Calculated properties

crystal & symmetry & lab value & method & remark & bulk modulus B [GPa] \\
\hline
PtNi₃Ge₄ & #6 & - & DFT-PBE & - & 135 \\
ordered Si₀.₅Ge₀.₅ & #26 & - & GFN1-xTB (tight binding) & - & 78 \\
Fe & #225 & Fe (Im-3m): bulk modulus 168.1 GPa (300 K, Vinet fit to the X-ray compression data of Dewaele et al.) & DFT-PBEsol & doubtful & 316 \\
ordered SrHf₀.₅Zr₀.₅O₃ & #83 & - & MACE-MPA-0+D3(BJ) (machine-learned potential) & - & 154 \\